Simulation summary

Zr4N5 [I4/m] by OFR2 (remark: doubtful: it includes the strain energy of another functional's geometry) => ΔH$_f$ -1.82 eV/atom
hexagonal Ta$_3$Nb$_2$N$_5$ [#187] by AM05 (remark: doubtful: it includes the strain energy of another functional's geometry) => ΔH$_f$ -1.26 eV/atom
monoclinic W$_2$Se$_3$Te [#10] by r2SCAN+D3(BJ)-ATM => ΔH$_f$ -0.47 eV/atom
Ba3Sr2Ca [Pm] by PBEsol => ΔH$_f$ 0.02 eV/atom
BaZnAlSi2 [I-4m2] by MS0 (remark: doubtful: it includes the strain energy of another functional's geometry) => ΔH$_f$ -0.20 eV/atom
trigonal TlNO$_2$ (thallous nitrite) [#152] by MACE-MPA-0 (machine-learned potential) => ΔH$_f$ -0.59 eV/atom; vs lab value: TlNO2 (cubic, Pm-3m): formation enthalpy = -142 kJ/mol (298 K)
tetragonal MgLaInSiO$_6$ [#82] by rMS-RPBEl => ΔH$_f$ -2.40 eV/atom
monoclinic Pt$_3$SnSeS$_7$ [#8] by PBEsol (remark: doubtful: it includes the strain energy of another functional's geometry) => ΔH$_f$ -0.44 eV/atom
monoclinic Co$_2$Pt$_2$Ni$_5$ [#12] by LDA (remark: doubtful: it includes the strain energy of another functional's geometry) => ΔH$_f$ -0.01 eV/atom
trigonal Rb$_2$NaRhCl$_6$ [#164] by LDA (remark: doubtful: it includes the strain energy of another functional's geometry) => ΔH$_f$ -1.61 eV/atom
BaSr3Cu2As2O2 [Pm] by PBEsol => ΔH$_f$ -1.46 eV/atom
triclinic Cu$_2$C$_3$S$_3$ [#2] by vdW-DF3-opt2 (remark: doubtful: it includes the strain energy of another functional's geometry) => ΔH$_f$ -0.01 eV/atom
hexagonal Zr$_2$Ga [#194] by r²SCAN => ΔH$_f$ -0.50 eV/atom; vs lab value: Zr2Ga (I4/mcm): formation enthalpy = -160 kJ/mol (give or take 0.022, by direct synthesis calorimetry)
Zn3Cd2S3Se2 [Immm] by r²SCAN => ΔH$_f$ -0.60 eV/atom
monoclinic Hf$_2$Te$_3$Se$_5$ [#6] by r2SCAN+SOC => ΔH$_f$ -0.75 eV/atom
monoclinic RhAg$_2$F$_8$ [#12] by r²SCAN (remark: doubtful: it includes the strain energy of another functional's geometry) => ΔH$_f$ -1.47 eV/atom
MgCu2GeSe4 [I-42m] by LDA (remark: doubtful: it includes the strain energy of another functional's geometry) => ΔH$_f$ -0.45 eV/atom
tetragonal Fe$_2$NiGa [#123] by PBEsol => ΔH$_f$ -0.18 eV/atom
monoclinic Ca$_2$MnRe$_3$O$_{16}$ [#8] by r2SCAN+rVV10 => ΔH$_f$ -2.03 eV/atom
tetragonal PdNiP [#129] by MACE-MPA-0 (machine-learned potential) => ΔH$_f$ -0.51 eV/atom
trigonal RuRh$_7$Pt$_4$ [#164] by vdW-DF3-opt1 (remark: doubtful: it includes the strain energy of another functional's geometry) => ΔH$_f$ 0.00 eV/atom
La2AlGaO6 [P21/c] by r²SCAN => ΔH$_f$ -3.29 eV/atom
AsO2 [Pnma], sheet, 1 layer by PBEsol+D3(BJ) (remark: doubtful: it includes the strain energy of another functional's geometry) => ΔH$_f$ -0.95 eV/atom
cubic MgPdNiIn [#216] by r²SCAN => ΔH$_f$ -0.42 eV/atom